According to PBEsol+DMFT at 600 K, paramagnetic, MnBi3O7 (Pm, no. 6) has a largest instantaneous local moment along one axis by DMFT of 3.18 μB, a paramagnet's largest lasting local moment along one axis by DMFT of 2.98 μB and a gap of the paramagnet by DMFT of 1.02 eV. According to r2SCAN+DMFT at 600 K, paramagnetic, columbite manganese niobate has a largest instantaneous local moment along one axis by DMFT of 4.79 μB, a paramagnet's largest lasting local moment along one axis by DMFT of 4.76 μB and a gap of the paramagnet by DMFT of 2.23 eV. At the r2SCAN+DMFT at 600 K, paramagnetic level, Cs2MnS2 (Ibam) shows a largest instantaneous local moment along one axis by DMFT of 4.74 μB, a paramagnet's largest lasting local moment along one axis by DMFT of 4.71 μB and a gap of the paramagnet by DMFT of 3.02 eV. According to PBEsol+DMFT at 600 K, paramagnetic, Mo2MgO4 (Fd-3m, no. 227) has a largest instantaneous local moment along one axis by DMFT of 2.07 μB, a paramagnet's largest lasting local moment along one axis by DMFT of 1.22 μB and a gap of the paramagnet by DMFT of 0.0 eV. At the PBEsol+DMFT at 600 K, paramagnetic level, LiNiPO4 (Pnma) shows a largest instantaneous local moment along one axis by DMFT of 1.92 μB, a paramagnet's largest lasting local moment along one axis by DMFT of 1.90 μB and a gap of the paramagnet by DMFT of 6.3 eV. In the lab, LiNiPO4 (Pnma) shows an optical gap of 5.1 eV (powder, main absorption edge in diffuse reflectance). At the r2SCAN+DMFT at 600 K, paramagnetic level, RuMg2O4 (P4122, no. 91) shows a largest instantaneous local moment along one axis by DMFT of 1.99 μB, a paramagnet's largest lasting local moment along one axis by DMFT of 1.52 μB and a gap of the paramagnet by DMFT of 0.0 eV. According to PBEsol+DMFT at 600 K, paramagnetic, sarcopside-type nickel orthophosphate has a largest instantaneous local moment along one axis by DMFT of 1.92 μB, a paramagnet's largest lasting local moment along one axis by DMFT of 1.90 μB and a gap of the paramagnet by DMFT of 6.2 eV. In experiments on it, the band gap is 4.74 eV (powder, diffuse reflectance). According to r2SCAN+DMFT at 600 K, paramagnetic, VNb4O12 (P1, no. 1) has a largest instantaneous local moment along one axis by DMFT of 1.54 μB and a paramagnet's largest lasting local moment along one axis by DMFT of 0.98 μB. At the r2SCAN+DMFT at 600 K, paramagnetic level, AlNiY3Se7 (P63, no. 173) shows a largest instantaneous local moment along one axis by DMFT of 1.86 μB, a paramagnet's largest lasting local moment along one axis by DMFT of 1.80 μB and a gap of the paramagnet by DMFT of 2.72 eV. According to r2SCAN+DMFT at 600 K, paramagnetic, Mo2LaO6 (P21, no. 4) has a largest instantaneous local moment along one axis by DMFT of 2.15 μB and a paramagnet's largest lasting local moment along one axis by DMFT of 1.76 μB. According to r2SCAN+DMFT at 600 K, paramagnetic, WNiSrBaO6 (F-43m, no. 216) has a largest instantaneous local moment along one axis by DMFT of 1.91 μB, a paramagnet's largest lasting local moment along one axis by DMFT of 1.87 μB and a gap of the paramagnet by DMFT of 3.3 eV. At the r2SCAN+DMFT at 600 K, paramagnetic level, α-copper(II) pyroarsenate shows a largest instantaneous local moment along one axis by DMFT of 0.95 μB and a paramagnet's largest lasting local moment along one axis by DMFT of 0.89 μB. According to r2SCAN+DMFT at 600 K, paramagnetic, AlNi3LiO5 (C2/m, no. 12) has a largest instantaneous local moment along one axis by DMFT of 1.92 μB, a paramagnet's largest lasting local moment along one axis by DMFT of 1.90 μB and a gap of the paramagnet by DMFT of 5.3 eV. At the r2SCAN+DMFT at 600 K, paramagnetic level, Na4RuO4 (I4/m) shows a largest instantaneous local moment along one axis by DMFT of 2.11 μB, a paramagnet's largest lasting local moment along one axis by DMFT of 1.66 μB and a gap of the paramagnet by DMFT of 0.0 eV. At the r2SCAN+DMFT at 600 K, paramagnetic level, NiGd2O4 (I4/mmm, no. 139) shows a largest instantaneous local moment along one axis by DMFT of 1.87 μB and a paramagnet's largest lasting local moment along one axis by DMFT of 1.82 μB. According to PBEsol+DMFT at 600 K, paramagnetic, SnNi2O4 (Fd-3m, no. 227) has a largest instantaneous local moment along one axis by DMFT of 1.90 μB, a paramagnet's largest lasting local moment along one axis by DMFT of 1.87 μB and a gap of the paramagnet by DMFT of 2.38 eV.